Simulation summary

ordered Mg0.2Zn0.8S in No. 160, uniaxial [11-20] strain of -1.2% | r²SCAN | lattice parameter a 3.845 Å | lattice parameter c 47.33 Å | crystallographic density D_x 3.698 g/cc | average nearest-neighbor distance 2.340 Å | shortest bond length from Zn to its first coordination sphere 2.330 Å | longest Zn bond length in the first coordination shell 2.350 Å
BiSbSeTe2 in No. 8, (001) biaxial strain, ε = -3% | PBE+D3(BJ) | lattice parameter a 19.52 Å | unit-cell edge length b 4.112 Å | lattice parameter c 7.522 Å | crystallographic density D_x 7.342 g/cc | average nearest-neighbor distance 2.968 Å | shortest bond length from Se to its first coordination sphere 2.827 Å
V3FeLi2O8 in No. 36 | PBE+U | lattice parameter a 5.979 Å | unit-cell edge length b 10.14 Å | lattice parameter c 9.601 Å
CdPdSi in No. 69, 1.5 GPa | PBEsol | lattice parameter a 5.447 Å | unit-cell edge length b 7.891 Å | lattice parameter c 9.192 Å | crystallographic density D_x 8.302 g/cc | average nearest-neighbor distance 2.631 Å | shortest bond length from Pd to its first coordination sphere 2.586 Å
Sn3EuSr in No. 52 | PBE+U | lattice parameter a 16.04 Å | unit-cell edge length b 6.591 Å | lattice parameter c 6.577 Å
Cu2CdHfO4 in C2/m | PBE | lattice parameter a 11.84 Å | unit-cell edge length b 3.308 Å | lattice parameter c 6.116 Å | crystallographic density D_x 6.836 g/cc | average nearest-neighbor distance 1.933 Å | conventional unit-cell parameter β 102.1 degrees
TiWO5 in Amm2, -1.2% biaxial strain in the (001) plane | r²SCAN | lattice parameter a 3.717 Å | unit-cell edge length b 3.757 Å | lattice parameter c 12.83 Å | crystallographic density D_x 5.776 g/cc | average nearest-neighbor distance 1.867 Å | shortest bond length from O to its first coordination sphere 1.801 Å
CrYO3 in No. 167 | PBE | lattice parameter a 5.470 Å | lattice parameter c 12.83 Å | crystallographic density D_x 5.662 g/cc | average nearest-neighbor distance 2.024 Å | shortest bond length from Y to its first coordination sphere 2.222 Å | longest Y bond length in the first coordination shell 2.222 Å; vs experimental value: CrYO3 (Pnma): density = 5780 kg/m³, or 5.78 g/cm³
In3ScO6 in No. 146, (0001) biaxial strain, ε = +1.6% | PBE | lattice parameter a 5.597 Å | lattice parameter c 14.45 Å | crystallographic density D_x 6.169 g/cc | average nearest-neighbor distance 2.140 Å | shortest bond length from Sc to its first coordination sphere 2.104 Å | longest Sc bond length in the first coordination shell 2.218 Å
Pb3Sn3C4Ge2 in No. 156 | r2SCAN+rVV10 | lattice parameter a 3.662 Å | lattice parameter c 21.86 Å | crystallographic density D_x 7.660 g/cc | average nearest-neighbor distance 2.296 Å
WNbO4 in No. 65, 2 GPa | PBE | lattice parameter a 7.023 Å | unit-cell edge length b 7.085 Å | lattice parameter c 2.788 Å | crystallographic density D_x 8.156 g/cc | average nearest-neighbor distance 2.003 Å
VS2 in P42/mnm | PBEsol | lattice parameter a 5.659 Å | lattice parameter c 3.125 Å | crystallographic density D_x 3.819 g/cc | average nearest-neighbor distance 2.273 Å | d_min(V–any atom) 2.273 Å
Ag2YTm in No. 225 | PBE | lattice parameter a 7.294 Å | crystallographic density D_x 8.106 g/cc | average nearest-neighbor distance 3.158 Å | shortest bond length from Y to its first coordination sphere 3.158 Å | longest Y bond length in the first coordination shell 3.158 Å
Sn2PbBaO6 in No. 123 | PBEsol | lattice parameter a 4.102 Å | lattice parameter c 8.196 Å | crystallographic density D_x 8.161 g/cc | average nearest-neighbor distance 2.215 Å
FeRuSr2O6 in No. 139 | PBE+U | lattice parameter a 5.620 Å | lattice parameter c 7.872 Å
ordered Sn0.5Si0.5O2 in No. 31 | r²SCAN | lattice parameter a 2.958 Å | unit-cell edge length b 9.071 Å | lattice parameter c 4.423 Å | crystallographic density D_x 5.899 g/cc | average nearest-neighbor distance 1.856 Å
Zn2Ni7CoLa2 in No. 187, (0001) biaxial strain, ε = +1% | PBEsol | lattice parameter a 5.087 Å | lattice parameter c 7.728 Å | crystallographic density D_x 8.422 g/cc | average nearest-neighbor distance 2.498 Å | shortest bond length from Zn to its first coordination sphere 2.438 Å | longest Zn bond length in the first coordination shell 2.454 Å
nickeline (NiAs) in No. 194 | PBE | lattice parameter a 3.647 Å | lattice parameter c 5.047 Å | crystallographic density D_x 7.632 g/cc | average nearest-neighbor distance 2.455 Å | shortest bond length from Ni to its first coordination sphere 2.455 Å | longest Ni bond length in the first coordination shell 2.523 Å; vs experimental value: a = 3.618, c = 5.034 Å (niccolite, 298 K, X-ray diffraction), density = 7.77 g/cm³ (NiAs type, X-ray density)
FeB-type HfSi in Pnma, +1.5% biaxial strain in the (001) plane | PBEsol | lattice parameter a 6.941 Å | unit-cell edge length b 3.823 Å | lattice parameter c 5.171 Å | crystallographic density D_x 10.00 g/cc | average nearest-neighbor distance 2.582 Å | shortest bond length from Si to its first coordination sphere 2.479 Å; vs experimental value: HfSi (Pnma): a = 6.889, b = 3.772, c = 5.223 Å (diffraction, on the paper's own axes); unstrained HfSi (FeB type, Pnma): density = 10.27 g/cm³
SnIrO4 in No. 65, (100) biaxial strain, ε = +2% | PBE | lattice parameter a 6.593 Å | unit-cell edge length b 6.795 Å | lattice parameter c 3.296 Å | crystallographic density D_x 8.433 g/cc | average nearest-neighbor distance 2.036 Å | shortest bond length from Ir to its first coordination sphere 2.005 Å
AlGaIn2O6 in No. 8, (001) biaxial strain, ε = +3% | PBE | lattice parameter a 13.01 Å | unit-cell edge length b 3.335 Å | lattice parameter c 6.000 Å | crystallographic density D_x 5.488 g/cc | average nearest-neighbor distance 1.938 Å | shortest bond length from Ga to its first coordination sphere 1.928 Å
Ga4InAlP4As2 in No. 8, (100) biaxial strain, ε = +1% | PBEsol | lattice parameter a 6.816 Å | unit-cell edge length b 11.97 Å | lattice parameter c 6.909 Å | crystallographic density D_x 4.350 g/cc | average nearest-neighbor distance 2.400 Å | shortest bond length from Al to its first coordination sphere 2.408 Å
Ti3Mo3C4Si2 in P3m1, +1.6% biaxial strain in the (0001) plane | PBEsol | lattice parameter a 3.088 Å | lattice parameter c 17.24 Å | crystallographic density D_x 6.247 g/cc | average nearest-neighbor distance 2.196 Å | shortest bond length from Ti to its first coordination sphere 2.095 Å | longest Ti bond length in the first coordination shell 2.193 Å
V9Zr3Ge10 in No. 8 | PBE | lattice parameter a 18.44 Å | unit-cell edge length b 5.125 Å | lattice parameter c 7.856 Å | conventional unit-cell parameter β 115.1 degrees
MoVHfN3 in No. 156, 4.5 GPa | PBE | lattice parameter a 3.179 Å | lattice parameter c 7.115 Å | crystallographic density D_x 9.797 g/cc | average nearest-neighbor distance 2.085 Å | average of the 6 shortest interatomic distances from the Hf site 2.194 Å
Zr2TiNbC2Si2 in Pmm2, -0.8% biaxial strain in the (010) plane | r²SCAN | lattice parameter a 3.103 Å | unit-cell edge length b 5.989 Å | lattice parameter c 6.546 Å | crystallographic density D_x 5.507 g/cc | average nearest-neighbor distance 2.295 Å | shortest bond length from C to its first coordination sphere 2.141 Å
BiSb3Se3Te3 in No. 160, (001) biaxial strain, ε = -2.25% | r2SCAN+D3(BJ) | lattice parameter a 4.084 Å | lattice parameter c 61.57 Å | crystallographic density D_x 6.688 g/cc | average nearest-neighbor distance 2.937 Å | shortest bond length from Bi to its first coordination sphere 3.004 Å | longest Bi bond length in the first coordination shell 3.064 Å
KBiHf2O6 in Amm2, at 10 GPa | PBEsol | lattice parameter a 8.095 Å | unit-cell edge length b 5.653 Å | lattice parameter c 5.737 Å | crystallographic density D_x 8.868 g/cc | average nearest-neighbor distance 2.099 Å | shortest bond length from Hf to its first coordination sphere 1.981 Å
HfSeTe, sheet | PBEsol | lattice parameter a 3.795 Å | average nearest-neighbor distance 2.719 Å | height difference Δz between the highest and lowest atoms 3.337 Å | shortest bond length from Te to its first coordination sphere 2.874 Å | longest Te bond length in the first coordination shell 2.874 Å
Ti7CN6 in R-3m, +2.4% uniaxial strain along [0001] | PBE | lattice parameter a 2.996 Å | lattice parameter c 52.92 Å | crystallographic density D_x 5.220 g/cc | average nearest-neighbor distance 2.134 Å | shortest bond length from N to its first coordination sphere 2.132 Å | longest N bond length in the first coordination shell 2.169 Å
VTiO4 in No. 65 | PBE | lattice parameter a 6.513 Å | unit-cell edge length b 6.573 Å | lattice parameter c 2.901 Å | crystallographic density D_x 4.353 g/cc | average nearest-neighbor distance 1.934 Å
PdCu4Al4Sn in Cm, +1.5% biaxial strain in the (001) plane | PBEsol | lattice parameter a 12.51 Å | unit-cell edge length b 4.220 Å | lattice parameter c 6.981 Å | crystallographic density D_x 6.482 g/cc | average nearest-neighbor distance 2.499 Å | shortest bond length from Al to its first coordination sphere 2.409 Å